First-principles data

With DFT-HSE06, we obtain for NaBiZr2O6 (R3, no. 146) a computed largest eigenvalue gap in the neighborhood of the Fermi level of 4.567 eV and a computed E_gap (HOMO-LUMO) of 4.567 eV.
With DFT-HSE06, we obtain for MgBi2O6 (P4_2/mnm, no. 136) a computed largest eigenvalue gap in the neighborhood of the Fermi level of 0.986 eV and a computed E_gap (HOMO-LUMO) of 0.986 eV. As measured, it has a band gap of 1.61 eV (trirutile).
Calculations on tungsten incorporated on the aluminum sublattice in chalcopyrite CuAlS2 (1 in 8) with r2SCAN0 (remark: doubtful) yield a computed largest eigenvalue gap in the neighborhood of the Fermi level of 2.143 eV. In experiments on undoped CuAlS2 (chalcopyrite, I-42d), the band gap is 3.6 eV.
Calculations on Cu substituting for Mg in ilmenite-type MgGeO3 (R-3) (1 in 8) with DFT-HSE06 (remark: doubtful) yield a computed largest eigenvalue gap in the neighborhood of the Fermi level of 3.200 eV. Measurements on undoped MgGeO3 (Pbca) find an optical gap of 5.68 eV (polycrystal, 295 K, diffuse reflectance).
With DD-RSH-CAM, we obtain for the neutral fluorine interstitial in Y3ScO6 (Cmc2_1, no. 36) (40-atom cell) a computed largest eigenvalue gap in the neighborhood of the Fermi level of 5.006 eV, a computed E_gap (HOMO-LUMO) of 1.841 eV, a total magnetic moment per cell of 1 μB and a highest spin magnetic moment among all atomic sites of 0.752 μB.
Calculations on phosphorus incorporated on the oxygen sublattice (site 6 of 6) in Lu4Hf3O12 (P-1, no. 2) (1 in 24) with DFT-HSE06 yield a computed largest eigenvalue gap in the neighborhood of the Fermi level of 2.072 eV, a computed E_gap (HOMO-LUMO) of 1.856 eV, a total magnetic moment per cell of 1 μB and a highest spin magnetic moment among all atomic sites of 0.480 μB.
With DFT-HSE06, we obtain for a neutral oxygen self-interstitial in SrHfP2O8 (C2/m, no. 12) (36-atom cell) a computed largest eigenvalue gap in the neighborhood of the Fermi level of 5.934 eV and a computed E_gap (HOMO-LUMO) of 5.934 eV.
Calculations on selenium incorporated on the phosphorus sublattice in ordered AlP0.125As0.875 (R3, no. 146) (1 in 4) with r2SCAN+D3(BJ)-ATM yield a computed largest eigenvalue gap in the neighborhood of the Fermi level of 0.821 eV and a computed E_gap (HOMO-LUMO) of 0.000 eV.
Calculations on selenium incorporated on the sulfur sublattice (next to 5 Pb and 1 Sn) in Pb6SnS7 (R-3, no. 148) (14.3% Se) with DFT (LDA) (remark: doubtful: the cells may differ in a second way, such as a distortion that only some of them made, so their differences needn't come from the stated change) yield a computed largest eigenvalue gap in the neighborhood of the Fermi level of 0.220 eV and a computed E_gap (HOMO-LUMO) of 0.220 eV.
With DFT-PBEsol, we obtain for a neutral cadmium self-interstitial in Mg2CdZn3O6 (Pm, no. 6) (24-atom cell) a computed largest eigenvalue gap in the neighborhood of the Fermi level of 0.444 eV and a computed E_gap (HOMO-LUMO) of 0.297 eV.
With DFT-HSE06, we obtain for Cs3H2F (I4/mmm, no. 139) a computed largest eigenvalue gap in the neighborhood of the Fermi level of 3.623 eV and a computed E_gap (HOMO-LUMO) of 3.623 eV.
Calculations on La3Cu3Bi4 (I-43d) with DD-r2SCANH+SOC yield a computed largest eigenvalue gap in the neighborhood of the Fermi level of 0.429 eV and a computed E_gap (HOMO-LUMO) of 0.429 eV.
With DFT-PBEsol, we obtain for a neutral phosphorus monovacancy in LaZnPS (R-3m, no. 166) (32-atom cell) a computed largest eigenvalue gap in the neighborhood of the Fermi level of 0.429 eV and a computed E_gap (HOMO-LUMO) of 0.000 eV.
Calculations on a neutral oxygen monovacancy in Ba2YAuO6 (Fm-3m, no. 225) (40-atom cell) with r2SCAN+rVV10 yield a computed largest eigenvalue gap in the neighborhood of the Fermi level of 1.586 eV and a computed E_gap (HOMO-LUMO) of 1.586 eV.
Calculations on Mo substituting for Mg in wolframite-type MgWO4 (P2/c) (1 in 4) with optPBE-vdW yield a computed largest eigenvalue gap in the neighborhood of the Fermi level of 2.075 eV and a computed E_gap (HOMO-LUMO) of 0.000 eV. In the lab, undoped MgWO4 (P2/c) shows a band gap of 4.95 eV (77 K, excitation threshold of thermally stimulated luminescence).
With DFT-r2SCAN, we obtain for Cl substituting for Se in YAgOSe (R-3m) (1 in 8) (remark: doubtful: the moment doesn't fit the electron count, so bands are partly filled on this k-mesh) a computed largest eigenvalue gap in the neighborhood of the Fermi level of 0.475 eV and a computed E_gap (HOMO-LUMO) of 0.000 eV.
Calculations on indium incorporated on the niobium sublattice in Sr2AlNbO6 (Fm-3m, no. 225) (1 in 4) with DFT-HSE06 (remark: doubtful: the run may have ended in a false, metastable or unconverged electronic or spin state) yield a computed largest eigenvalue gap in the neighborhood of the Fermi level of 4.167 eV, a total magnetic moment per cell of 0.500 μB and a highest spin magnetic moment among all atomic sites of 0.068 μB.
Calculations on gallium incorporated on the mercury sublattice (site 2 of 3) in CdHgSeTe (P1, no. 1) (1 in 9) with DFT-HSE06 yield a computed largest eigenvalue gap in the neighborhood of the Fermi level of 0.411 eV and a computed E_gap (HOMO-LUMO) of 0.000 eV.
With r2SCAN+rVV10, we obtain for MnAlF5 (Cmcm, no. 63) a computed largest eigenvalue gap in the neighborhood of the Fermi level of 3.677 eV and a computed E_gap (HOMO-LUMO) of 3.677 eV.
With DSH, we obtain for a neutral phosphorus monovacancy (next to 2 B and 2 Ga) in GaB4P5 (Imm2, no. 44) (30-atom cell) a computed largest eigenvalue gap in the neighborhood of the Fermi level of 0.664 eV, a computed E_gap (HOMO-LUMO) of 0.000 eV, a total magnetic moment per cell of 1 μB and a highest spin magnetic moment among all atomic sites of 0.174 μB.
Calculations on FeSi-type RuSi (P2_13, no. 198) with r2SCANh yield a computed largest eigenvalue gap in the neighborhood of the Fermi level of 0.865 eV and a computed E_gap (HOMO-LUMO) of 0.865 eV. When RuSi (P213) is measured, the band gap is 0.26 eV (electrical transport).
Calculations on In7GaTe2Se6 (Pm, no. 6) with HISS yield a computed largest eigenvalue gap in the neighborhood of the Fermi level of 1.199 eV and a computed E_gap (HOMO-LUMO) of 1.199 eV.
With GW (G0W0 from r2SCAN), we obtain for BeZn3Te4 (P-43m, no. 215) a computed largest eigenvalue gap in the neighborhood of the Fermi level of 2.812 eV and a computed E_gap (HOMO-LUMO) of 2.812 eV.
Calculations on nickel incorporated on the indium sublattice (site 1 of 3) in In7Te10 (R32, no. 155) (1 in 14) with DFT-PBEsol (remark: doubtful) yield a computed largest eigenvalue gap in the neighborhood of the Fermi level of 0.422 eV.